{"compound": "Mg2AgAu3Hg10", "space_group": "Cm", "method": "DFT-HSE06", "calculated bandgap [eV]": 0.0}
{"compound": "Hf2MnOs3", "space_group": "R-3m", "method": "DFT-PBEsol", "calculated bandgap [eV]": 0.0}
{"compound": "monoclinic AuSnAs", "space_group": "C2", "method": "OFR2", "remark": "doubtful: the gap is so narrow that the bands may be crossed or inverted", "calculated bandgap [eV]": 0.0}
{"compound": "orthorhombic InGaS₃", "space_group": "Cmc2₁", "system": "(010)-plane biaxial strain: +2.4%", "method": "HSE06+D3(BJ)", "calculated bandgap [eV]": 2.4, "measured": "unstrained InGaS3 (P61): band gap 2.73 eV (imaging spectroscopic ellipsometry)"}